DFT results

MoCo2B4 (No. 71) by PET-OMat-S (machine-learned potential) -> volume 8.2 Å³ per atom; vs experimental value: volume 8.34 Å³/atom (diffraction)
ordered In0.625Al0.375P0.25Sb0.75 (No. 6), neutral In antisite on the Sb site (In_Sb) (site 4 of 6), supercell of 32 atoms by r2SCAN+D4 (remark: doubtful: the moment doesn't fit the electron count, so bands are partly filled on this k-mesh) -> net spin magnetization integrated over the cell 0.587 μ_B, maximum local spin moment 0.037 μ_B
NbW3S8 (No. 6) by r2SCAN+D3(BJ) -> average distance d_avg from S to the 3 nearest atoms 2.445 Å
K4ZnAs2 (11-20) surface (No. 166), 5.7-Å-thick slab by PBEsol+D3(BJ) -> computed bandgap 0.95 eV
Hf3Fe3Pb2Ge (P-6) by DFT-PBE -> maximum local spin moment 1.718 μ_B
HfO2 (Pbca), (001) surface, 5.1 Å film by HSE06@PBE -> CBM depth below vacuum 3.63 eV; vs experimental value: HfO2 (phase not stated): electron affinity 2.7 eV
ordered In0.8Ga0.2P0.4Sb0.6 (No. 8), neutral interstitial H (H_i), 30 atoms per supercell, pure elements as reference by PET-MAD-S 1.6 (machine-learned potential) -> ΔEf 1.22 eV
WC-type NbN (P-6m2) by DFT (LDA) -> N(E) within ~0.4 eV of EF 0.137 states/eV per atom
VNbC2 (P-6) by DFT-PBE (remark: doubtful: it includes the strain energy of another functional's geometry) -> formation energy -0.01 eV atom⁻¹
CrFe4B2Si (No. 140) by DFT-PBEsol -> magnetization M 0.74 μB/atom
beta-Li3PO4 (Pmn21), F substituting for O (site 2 of 3), 1 in 16 by DFT-r2SCAN -> net spin magnetization integrated over the cell 1 μ_B, maximum local spin moment 0.292 μ_B
Ti3Mo3Co7 (R3m) by DFT (LDA) -> N(E) within ~0.4 eV of EF 1.348 states/eV per atom
thortveitite-type Y2Si2O7 (110) surface, 10.7-Å-thick slab by PBE0@PBE -> IP 8.04 eV
Zn4Sn2SiGeO12 (R3) by DFT-PBE -> volume 10.5 Å³ per atom
ScAlN2 (R-3m), (10-10) surface, 4.4 Å film by DFT-PBEsol -> γ_surf 2.91 J/m²
ZrSn3Se8 (No. 164) by PET-OMAD-S+D3(BJ) (machine-learned potential) -> volume 23.6 Å³ per atom